First-principles data

| Formula | Symmetry | Case | Method | Average volume per atom [Å^3/atom] | experiment |
|---|---|---|---|---|---|
| tungsten triselenide | Im-3, cubic | - | PET-OMAD-S (machine-learned potential) | 21.9 | - |
| lutetium pyrosilicate | Fd-3m, cubic | - | MACE-MPA-0 (machine-learned potential) | 9.9 | Lu2Si2O7 (C2/m): volume 12.51 Å³/atom (293 K, diffraction) |
| Mg3CdO4 | P4/nmm | - | SOGGA | 10.5 | - |
| ordered MgS0.2Se0.2Te0.6 | R3m, rhombohedral | uniaxially strained by +0.8% along [0001] | PBEsol | 29.6 | - |
| Pb4GeTe5 | I4/mmm, tetragonal | - | optB88-vdW | 35.1 | - |
| Cu4Sb | I4/m | - | r2SCAN | 13.8 | - |
| Cu3MgB | Amm2, orthorhombic | - | HISS | 12.7 | - |
| Al2Ga3TlSb6 | P3m1, trigonal | - | HSE06 | 30.3 | - |
| FePt5 | Cmmm | - | PBEsol | 14.6 | - |
| Sn2TiSr3O9 | P-3m1, trigonal | - | HSE06 | 12.8 | - |
| Zn2SrCl2F4 | Cm, monoclinic | - | r2SCAN | 17.2 | - |
| TlNb8 | Fmmm, orthorhombic | - | PBEsol | 18.0 | - |
| SnIn4Sb | P4/mmm, tetragonal | - | HSE06 | 27.0 | - |
| SnSSe | P63mc | - | optB88-vdW | 25.4 | - |
| Ca2STe | R3m | - | LDA | 25.8 | - |
| Sn3C | P63mc, hexagonal | - | r2SCAN | 24.0 | - |